We ran AM05 on Rh<sub>4</sub>Ni<sub>3</sub>PtGe<sub>4</sub> (P-43m) (P = 12 GPa) and found that its electronic density of states near the Fermi level (within about 0.4 eV) is 0.435 states/eV per atom.
We ran TASK on C<sub>8</sub>H<sub>32</sub>B<sub>6</sub>CrO<sub>2</sub> (P2<sub>1</sub>/c) (P = 1.5 GPa) (remark: not the ground state; doubtful: the cells may be in different spin or electronic states, so their differences needn't come from the stated change) and found that its electron effective mass is 8.25 m₀.
When FeIr<sub>6</sub>Cu (P4/mmm) is calculated with PBEsol+DMFT, the largest persistent d-electron local moment in the paramagnet is 0.826 Bohr magnetons, the max. d-shell μ<sub>inst</sub> is 2.018 Bohr magnetons and the ratio of the quasiparticle effective mass to the band mass is 1.185.
We ran r²SCAN on Y4Sc3GaO12 (P-1) and found that its cell volume per atom is 12.0 Å3/atom.
When Cd<sub>4</sub>OS<sub>3</sub> (Pmn2<sub>1</sub>) (uniaxially strained by +3% along [100]) is calculated with r²SCAN, the cell volume per atom is 23.0 Å3/atom.
When TmMn<sub>2</sub>Ge<sub>2</sub> (I4/mmm) is calculated with HSE03, the net magnetic moment μ is 1.85 Bohr magnetons per atom.
When K<sub>2</sub>AlF<sub>6</sub> (P-3m1) (P = 15 GPa) is calculated with BEEF-vdW, the cell volume per atom is 11.7 Å3/atom.
When Sc<sub>4</sub>Co<sub>2</sub>NiZn (R-3m) is calculated with PBEsol, the frequency of the lowest Γ-point optical mode (negative values denote imaginary frequencies) is 100.3 1/cm.
When Mg3Y4Co2 (P2/m) (-1.5% uniaxial strain along [100]) is calculated with r²SCAN, the electronic density of states near the Fermi level (within about 0.2 eV) is 0.798 states/eV per atom, the E<sub>strained</sub> − E<sub>unstrained</sub> is 0.586 meV/atom and the uniaxial stress (+ tensile, − compressive) is -0.522 GPa.
We ran rev-vdW-DF2 on Ge₂Sn₂TeSSe₂ (Cm) and found that its formation energy per atom is -0.31 eV per atom.
When Sr<sub>2</sub>SnI<sub>6</sub> (R-3m) (P = 1 GPa) is calculated with PET-OMAD-S+D3(BJ) (machine-learned potential), the cell volume per atom is 37.3 Å3/atom.
We ran rVV10 on Ge<sub>2</sub>SSe<sub>3</sub> (Cm) and found that its cell volume per atom is 28.6 Å3/atom.
We ran r²SCAN on Ge<sub>2</sub>SnC<sub>2</sub> (Ima2) and found that its a-axis lattice constant is 2.643 Å, its lattice parameter b is 6.450 Å, its c lattice constant is 19.30 Å, its mass density is 5.813 g cm⁻³ and its mean distance to the closest neighbouring atom is 1.944 Å.
We ran BEEF-vdW on LiAl<sub>2</sub>TaO<sub>6</sub> (R-3) and found that its computed energy band gap is 4.24 eV.
When PbZn<sub>3</sub>SSe<sub>3</sub> (P3m1) (constrained to the PbCd<sub>3</sub>SSe<sub>3</sub> lattice) is calculated with MS0, the electron effective mass is 0.24 m₀.
We ran HSE06+D3(BJ) on C<sub>6</sub>H<sub>2</sub>B<sub>2</sub>Cl<sub>2</sub>Se<sub>4</sub> (P-1) and found that its electron effective mass is 1.26 m₀.
We ran PBEsol on PdAgZnAl (F-43m) (constrained to the PdAgZnIn lattice) and found that its C44 is 45.05 GPa and its Poisson's ratio (Voigt–Reuss–Hill average) is 0.369.
When LaAgTiO<sub>4</sub> (P4/nmm) is calculated with HSE06, the computed direct band gap is 3.168 eV.
When NpCl<sub>3</sub> (P6<sub>3</sub>/m) (uniaxially strained by +1.5% along [0001]) is calculated with PBEsol (remark: doubtful: the gap is so narrow that the bands may be crossed or inverted), the computed energy band gap is 0.08 eV.
When Ca<sub>2</sub>AlGaN<sub>2</sub> (Pmma) is calculated with PBEsol, the energy relative to the ordered P4mm structure is 6.268 meV/atom.
When Sn<sub>2</sub>Ge<sub>5</sub>Te<sub>7</sub> (R-3m) is calculated with HSE06, the computed energy band gap is 0.33 eV.
When YAgAl (P6<sub>3</sub>/mmc) is calculated with PBEsol, the computed energy band gap is 0.00 eV.
When OsCo5Ga6 (Immm) is calculated with r²SCAN, the mass density is 10.44 g cm⁻³, the mean distance to the closest neighbouring atom is 2.452 Å, the a-axis lattice constant is 4.073 Å, the lattice parameter b is 5.777 Å, the c lattice constant is 12.21 Å and the ⟨d⟩ from the Os site to its 8 NNs is 2.537 Å.
We ran r2SCAN+D3(BJ) on C<sub>3</sub>HITe<sub>3</sub> (P2<sub>1</sub>/c) (P = 4 GPa) and found that its cell volume per atom is 20.8 Å3/atom.
We ran MACE-MPA-0+D3(BJ) (machine-learned potential) on Sc2O3 (R-3) and found that its formation energy per atom is -3.68 eV per atom. Experiment gives Sc2O3 (Ia-3) a formation enthalpy of -1908 kJ/mol (298 K, Kubaschewski thermochemical tables).
When Pd2AuTe6 (P-31m) is calculated with OFR2, the formation energy per atom is -0.27 eV per atom.
We ran HISS on HfTa2SiC4 (P3m1) and found that its C33 is 291.1 GPa, its C44 is 62.59 GPa, its Poisson's ratio (Voigt–Reuss–Hill average) is 0.334, its isotropic aggregate V<sub>P</sub> is 5.652 km s⁻¹, its aggregate shear-wave velocity V<sub>S</sub> is 2.825 km s⁻¹ and its Debye characteristic temperature from elastic data is 397.7 K.
When La<sub>4</sub>Sn<sub>3</sub> (R-3) (constrained to the La<sub>4</sub>Zn<sub>3</sub> lattice) is calculated with PBEsol, the bulk modulus B is 93 GPa.
We ran PBEsol on OsPt<sub>4</sub>Ni<sub>3</sub> (I4/mmm) and found that its frequency of the lowest Γ-point optical mode (negative values denote imaginary frequencies) is 86.66 1/cm.
When Pb<sub>2</sub>CdBi<sub>2</sub> (I4/mmm) is calculated with vdW-DF3-opt1 (remark: doubtful: it includes the strain energy of another functional's geometry), the formation energy per atom is 0.20 eV per atom.
We ran RPA@r2SCAN on Pt<sub>2</sub>Si (Fm-3m) (remark: doubtful: it includes the strain energy of another functional's geometry) and found that its formation energy per atom is -0.64 eV per atom. As measured, Pt2Si (I4/mmm) has a formation enthalpy of -213.4 kJ/mol.
We ran HSE06+D3(BJ) on ZrSe2 (R-3m) (remark: doubtful: it includes the strain energy of another functional's geometry) and found that its formation energy per atom is -1.52 eV per atom.